DFT results

Ti-Nb-Mn compound TiNbMn4 (#216); DFT (r2SCAN) (remark: doubtful); volume per atom 13.4 Å3/atom
Sc-Pd-Sn compound ScPdSn (#186); PET-MAD-S 1.6 (machine-learned potential); volume per atom 20.0 Å3/atom
zinc-blende GaN, +1% equibiaxial strain in (110); PET-OMat-S (machine-learned potential); volume per atom 11.9 Å3/atom [measured: unstrained GaN (P63mc): volume 11.52 Å³/atom (diffraction)]
InSbSeTe2 (#12); r2SCAN+rVV10; volume per atom 30.5 Å3/atom
HfZrS4 (hafnium zirconium sulfide) (#164), (1+1) SL; rev-vdW-DF2; volume per atom 22.2 Å3/atom
Sc3NiAl3Si2 (scandium nickel aluminum silicide) (#189); MACE-MPA-0 (machine-learned potential); volume per atom 16.4 Å3/atom
CdSiAsP (#24); DFT (r2SCAN); volume per atom 22.5 Å3/atom
CrHfAs2 (chromium hafnium arsenide) (#164); DFT (r2SCAN); volume per atom 18.5 Å3/atom
SrCsH2F (#123), at 1.5 gigapascals; PET-MAD-S 1.6 (machine-learned potential); volume per atom 21.2 Å3/atom
Co-Cu-Sn compound Co2CuSn (#123); DFT (r2SCAN) (remark: doubtful: it relaxed to a cell whose proportions differ from the given one's by over 8%); volume per atom 13.5 Å3/atom
TaSi (I41md); DFT (PBEsol); volume per atom 16.6 Å3/atom
CaSbO2Cl (P21/m), -2% biaxial strain in the (001) plane; DFT (PBEsol); volume per atom 18.2 Å3/atom